First-principles data

formula, space group, system, lab value, method, remark, result
cubic calcium fluoride (CaF2), No. 225, +3% axial strain along [001] at fixed cross-section, unstrained CaF2 (Fm-3m): smallest direct gap = 12.1 eV (far-UV reflectance), GW (G0W0 from PBE), -, calculated minimum direct band gap 10.74 eV
tetragonal tin dioxide (SnO2), No. 136, with the lattice vectors of WO2, "unstrained SnO2 (rutile, P42/mnm): highest zone-centre phonon = 779.2 cm⁻¹ (powder, Raman)", DFT-PBEsol, without LO-TO splitting, highest Γ-point phonon frequency 836 cm^-1
hexagonal AlB2N3, No. 186, biaxially strained by -0.5% in the (0001) plane, -, revPBE, -, calculated energy band gap 3.72 eV
monoclinic HfZr2TiSe8, No. 10, biaxially strained by -1% in the (100) plane, -, r²SCAN+D3(BJ), -, unit cell dimension a 6.163 angstrom; lattice parameter b 3.684 angstrom; cell length c 12.75 angstrom; mass density 5.968 g/cm3; mean nearest-neighbor separation 2.618 angstrom; shortest Zr–neighbor distance in the first coordination shell 2.651 angstrom